Computed values

Measurements on undoped Br5RbSn2 (I4/mcm) find an optical gap of 3.2 eV (powder, optical spectroscopy). Calculations on Na at the Rb position (Na(Rb)) in Br₅RbSn₂ in #69 (1 in every 4 substituted) with HSE06 yield a theoretical largest Eg near the Fermi energy of 3.156 eV and a theoretical highest occupied to lowest unoccupied eigenvalue gap of 3.156 eV. With PBE0, we obtain for a neutral Ga vacancy (site 2 of 3) in InGa3Te3S in P3m1 (32-atom cell) a theoretical largest Eg near the Fermi energy of 0.801 eV and a theoretical highest occupied to lowest unoccupied eigenvalue gap of 0.000 eV.